First-principles data

Formula & Space group & System & Method & Remark & Result & lab value \\
\hline
ordered Al$_{0.5}$Ga$_{0.5}$P$_{0.5}$As$_{0.25}$Sb$_{0.25}$ & C2 & m/n superlattice, m = 1, n = 1 & PET-OMat-S (machine-learned potential) & - & K$_{0}$ 65 GPa & - \\
ordered Sn$_{0.5}$Si$_{0.5}$O$_{2}$ & I$\bar{4}$ & - & SevenNet-l3i5 (machine-learned potential) & - & atomic volume 18.9 Å3/atom & - \\
AlGaN2 & P3m1 & 1 + 1 superlattice & PBEsol & - & harmonic mean of the directional hole effective masses 0.649 m₀ & - \\
ordered Sn$_{0.5}$Si$_{0.5}$C & P6$_{3}$mc & - & PBEsol+D3(BJ) & - & harmonic mean of the directional hole effective masses 0.475 m₀ & - \\
SnSSe & - & sheet, two layers, turned 180°, Se over Se & rev-vdW-DF2 & - & interlayer binding energy E$_{b}$ of the two sheets 0.271 J m⁻² & - \\
SnPbSi$_{2}$Ge$_{4}$ & P3m1 & m/n superlattice, m = 2, n = 2 & SCAN & doubtful: it includes the strain energy of another functional's geometry & heat of formation 0.18 eV per atom & - \\
orthorhombic palladium monosilicide & - & - & rVV10 & - & density of states within about 0.4 eV of the Fermi energy 0.267 states/eV per atom & - \\
Al$_{2}$AsPS$_{4}$Se$_{4}$ & P2 & m/n superlattice, m = 1, n = 1 & PET-MAD-S 1.6+D3(BJ) (machine-learned potential) & - & shear modulus (VRH average) 10.05 GPa; Young's modulus E in the Hill approximation 25.54 GPa; ω$_{max}$(Γ) of the simulation cell 561.6 1/cm & - \\
ordered Al$_{0.5}$Ga$_{0.5}$P & P$\bar{4}$m2 & m/n superlattice, m = 4, n = 4 & PET-MAD-S 1.6 (machine-learned potential) & - & atomic volume 20.4 Å3/atom & - \\
ordered Zn$_{0.5}$Cd$_{0.5}$S$_{0.5}$Te$_{0.25}$Se$_{0.25}$ & P$\bar{4}$2$_{1}$m & m/n superlattice, m = 2, n = 2 & PBEsol & - & atomic volume 24.8 Å3/atom & - \\
NiPd & P-6m2 & 1 + 1 superlattice & PET-OMat-S (machine-learned potential) & - & heat of formation 0.08 eV per atom & - \\
MgCuCo2N & P4/mmm & 2 + 2 superlattice & rSCAN & - & net magnetic moment μ 0.65 μB per atom & - \\
FeRuSiP & Pm & m/n superlattice, m = 2, n = 2 & PBEsol & - & avg. distance from Fe to its 6 NNs 2.316 Å; avg. distance from Ru to its 6 NNs 2.408 Å & - \\
ZrCl & - & sheet, two layers, parallel, Cl over Cl & PBE+D3(BJ) & - & interlayer binding energy E$_{b}$ of the two sheets 0.250 J m⁻² & - \\
ordered Zr$_{0.5}$Ti$_{0.5}$NbSi$_{2}$ & Pmmn & m/n superlattice, m = 2, n = 2 & PBE & - & heat of formation -0.45 eV per atom & - \\
Cs$_{2}$PdC$_{2}$ & P$\bar{3}$m1 & - & PET-MAD-S 1.6 (machine-learned potential) & - & atomic volume 29.4 Å3/atom & volume = 29.02 Å³/atom (diffraction) \\
cubic Laves phase ZrV$_{2}$ & - & - & PET-OMat-S (machine-learned potential) & - & atomic volume 16.5 Å3/atom & volume = 17.01 Å³/atom (diffraction) \\
LaScTaNbO$_{8}$ & Cm & m/n superlattice, m = 1, n = 1 & SevenNet-l3i5 (machine-learned potential) & - & atomic volume 14.0 Å3/atom & - \\
ZrAsBr & - & sheet, two layers, parallel, As over As & HSE06@PBE & - & computed bandgap energy 1.59 eV & - \\
ordered ThPSe$_{0.5}$S$_{0.5}$ & P2$_{1}$/m & m/n superlattice, m = 2, n = 2 & r²SCAN & doubtful: the cells may differ in a second way, such as a distortion that only some of them made, so their differences needn't come from the stated change & density of states within about 0.4 eV of the Fermi energy 0.220 states/eV per atom & - \\
ordered Zn$_{0.5}$Cd$_{0.5}$Se$_{0.5}$Te$_{0.5}$ & P3m1 & m/n superlattice, m = 1, n = 1 & WC & - & atomic volume 28.1 Å3/atom & - \\
ordered Rb$_{0.5}$K$_{0.5}$NbO$_{3}$ & Pma2 & m/n superlattice, m = 2, n = 2 & MACE-MPA-0 (machine-learned potential) & - & K$_{0}$ 42 GPa & - \\
ZrSnGeSiO$_{8}$ & Pm & m/n superlattice, m = 1, n = 1 & GW (G₀W₀@PBEsol) & - & computed bandgap energy 3.73 eV & - \\
ordered Al$_{0.5}$Ga$_{0.5}$P$_{0.5}$As$_{0.5}$ & P$\bar{4}$m2 & m/n superlattice, m = 2, n = 2 & PBEsol & - & atomic volume 21.5 Å3/atom & - \\
indium monosulfide & - & 2D sheet & HSE06@PBE & - & CBM depth below vacuum 4.25 eV & - \\
ordered AlAs$_{0.5}$P$_{0.5}$ & P$\bar{4}$m2 & m/n superlattice, m = 4, n = 4 & GFN1-xTB (tight binding) & - & atomic volume 21.5 Å3/atom & - \\
CdSO4 & Cmcm & - & PBE & - & lattice parameter a 5.394 Å; lattice parameter b 8.432 Å; lattice constant c 7.314 Å; density 4.163 g/cm^3; average nearest-neighbor distance ⟨d$_{NN}$⟩ 1.620 Å; avg. distance from S to its 4 NNs 1.494 Å & CdSO4 (Pmn21): density = 4.691 g/cm³ (293 K) \\
ZnCdHg4S2Te4 & P3m1 & 2 + 2 superlattice & PBE & - & density 6.717 g/cm^3; average nearest-neighbor distance ⟨d$_{NN}$⟩ 2.704 Å; lattice parameter a 4.483 Å; lattice constant c 44.16 Å; avg. distance from Cd to its 4 NNs 2.721 Å; avg. distance from Zn to its 4 NNs 2.647 Å & - \\
NbWAl$_{10}$ & P312 & m/n superlattice, m = 1, n = 1 & PET-MAD-S 1.6 (machine-learned potential) & - & θ$_{D}$ from elastic constants 489.5 K & - \\
Mn$_{2}$Fe$_{2}$CoNi & P4mm & m/n superlattice, m = 1, n = 1 & LDA & - & computed bandgap energy 0.00 eV & - \\
AlInGa2Sb4 & P3m1 & 1 + 1 superlattice & PBE & - & density 5.035 g/cm^3; average nearest-neighbor distance ⟨d$_{NN}$⟩ 2.719 Å; lattice parameter a 4.461 Å; lattice constant c 14.70 Å; avg. distance from In to its 4 NNs 2.816 Å; avg. distance from Al to its 4 NNs 2.718 Å & - \\
Hf$_{2}$Zr$_{2}$CN$_{3}$ & C2/m & m/n superlattice, m = 2, n = 2 & optB86b-vdW & - & computed bandgap energy 0.00 eV & - \\